DFT results

| compound | symmetry | case | measured | functional | result |
|---|---|---|---|---|---|
| double perovskite Ba2MgWO6 | Fm-3m | at 2.5 GPa | - | LDA (VWN) | theoretical Eg 2.87 eV |
| Cu3Au-type Ir3Ti | - | - | - | PET-OMAD-S (machine-learned potential) | compression modulus 295 GPa |
| InGaAlP3 | Imm2 | - | - | PBE | theoretical Eg (direct) 1.342 eV |
| B1 lead selenide | - | -0.8% biaxial strain parallel to (001) | unstrained PbSe (Fm-3m): band gap = 0.27 eV (powder, diffuse reflectance) | TPSS | theoretical Eg 0.38 eV |
| gamma-titanium aluminide | P4/mmm | pressure: 2 GPa | - | vdW-DF-cx | volume per atom 15.6 Å³ per atom |
| RuCu2 | I4/mmm | - | - | PET-OMat-S (machine-learned potential) | volume per atom 12.6 Å³ per atom |
| IrPd | P4/mmm | - | - | LDA (VWN) | electronic DOS in a window of about ±0.4 eV centered on the Fermi energy 1.288 states/eV per atom |
| CdCl2 | R-3m | +0.8% uniaxial strain along [11-20] | unstrained CdCl2 (R-3m): band gap = 6.4 eV (single crystal, near-normal-incidence reflectance) | PBEsol+D3(BJ) | theoretical Eg 3.25 eV |